DFT results

Calculations on CrCa2P3 [P-1, no. 2] with PBEsol+DMFT yield a max. long-lived d moment (PM state) of 0.489 μB, a largest unscreened (instantaneous) d-shell local moment of 2.018 μB and a mass enhancement factor of 1.362.

Calculations on Cd4S3Se [Pm, no. 6] (+1.5% shear strain between [100] and [001]) with r²SCAN yield a conduction-band effective mass of 0.14 m0.

Calculations on C7H4BrNS [P2_1, no. 4] with HSE06+D3 yield an average volume per atom of 13.2 Å³/atom.

Calculations on C40 CrSi2 [P6222] (-1% uniaxial strain along [0001]) with r²SCAN yield an a-axis lattice constant of 4.376 angstrom, a cell length c of 6.253 angstrom, a volumetric mass density of 5.196 g/cm3, a nearest-neighbor distance averaged over all atoms of 2.436 angstrom, a shortest center-to-vertex distance in the Cr coordination polyhedron of 2.438 angstrom and a longest center-to-vertex distance in the Cr coordination polyhedron of 2.530 angstrom. Experimentally, unstrained CrSi2 (P6222) has a = 4.431, c = 6.364 Å (single crystal, XRD) and a density of 4.93 g/cm³ (298 K, experimental, not X-ray density).

With r²SCAN, we obtain for In2Co [Fddd, no. 70] an average volume per atom of 18.0 Å³/atom. Measurements on it find a volume of 18.46 Å³/atom (diffraction).

Calculations on MnTiVTe4 [Cm] with GGA-PBEsol (remark: not the ground state) yield an average volume per atom of 22.2 Å³/atom.

With revTPSS, we obtain for Li2SiWO6 [R-3, no. 148] (R-3 order with 100% unlike pairs) a reciprocal of the direction-averaged inverse hole effective mass of 2.541 m0.

With GGA-PBEsol, we obtain for NiPd2 [I4/mmm, no. 139] (spins alternating (001) planes) a N(E) within ~0.4 eV of EF of 1.568 states/eV per atom, a largest local magnetic moment (spin contribution) of 0.838 μB and a total energy relative to the FM-initialised calculation of 26.71 meV per Ni atom.

Calculations on Re3Ge [Pm-3n, no. 223] with r²SCAN yield a N(E) within ~0.2 eV of EF of 0.894 states/eV per atom.

Calculations on potassium nickel trichloride (KNiCl3) [Pm-3m, no. 221] (on the lattice of KHgCl3) with HSE03 yield a net magnetization of 0.40 μB per atom.

With LAK, we obtain for CoIrLu2 [P4/mmm, no. 123] (at 10 GPa) a calculated bandgap of 0.00 eV.

Calculations on CsRbNaYCl6 [F-43m] (-0.8% biaxial strain in the (001) plane) with DFT-LDA yield a calculated lowest direct bandgap of 4.911 eV.

With GAM, we obtain for Cd4Hg2SeSTe4 [C222] (+1% biaxial strain in the (001) plane) a strain energy per atom of 0.480 meV per atom and an average in-plane normal stress (+ tensile, − compressive) of 0.336 GPa.

With HSE, we obtain for PdRb2H6 [Fm-3m, no. 225] (remark: doubtful) a reciprocal of the direction-averaged inverse hole effective mass of 4.193 m0.

Calculations on Ta2TiSiC4 [P3m1] with GGA-PBEsol yield an average volume per atom of 12.7 Å³/atom.

Calculations on PbFeBa2O6 [Fm-3m, no. 225] (at 6 GPa) with PET-OMat-S (machine-learned potential) (remark: not the ground state) yield an average volume per atom of 13.9 Å³/atom.

Calculations on W3Ta2NbAl2 [Pm] with RPA@r²SCAN yield a formation energy from the elements of -0.11 eV per atom.

Calculations on SnTaMoS6 [Cm, no. 8] with rVV10 yield an average volume per atom of 20.7 Å³/atom.

With HSE06+D3(BJ), we obtain for WTaSSe3 [P-3m1, no. 164] (at 4 GPa) a calculated bandgap of 0.00 eV.

With GGA-PBEsol, we obtain for Au4Ag2Li3 [C2/m] a volumetric mass density of 11.96 g/cm3, a nearest-neighbor distance averaged over all atoms of 2.759 angstrom, an a-axis lattice constant of 11.93 angstrom, a b of 3.974 angstrom, a cell length c of 6.321 angstrom and a conventional unit cell angle β of 108.2 deg.

With HSE, we obtain for Sn2CrTe2F2 [P-4m2] (remark: not the ground state) a largest local magnetic moment (spin contribution) of 3.820 μB.

With r²SCAN, we obtain for V2CaSe4 [Pnma, no. 62] a spin polarization around the Fermi energy of 98.58 %.

Calculations on MoW3S2Se4Te2 [P3m1, no. 156] with r²SCAN+D3(BJ) yield an a-axis lattice constant of 3.318 angstrom, a cell length c of 26.37 angstrom, a volumetric mass density of 8.470 g/cm3 and a nearest-neighbor distance averaged over all atoms of 2.549 angstrom.

With MACE-MPA-0 (machine-learned potential), we obtain for Lu2MgSiO6 [R-3, no. 148] an average volume per atom of 10.5 Å³/atom.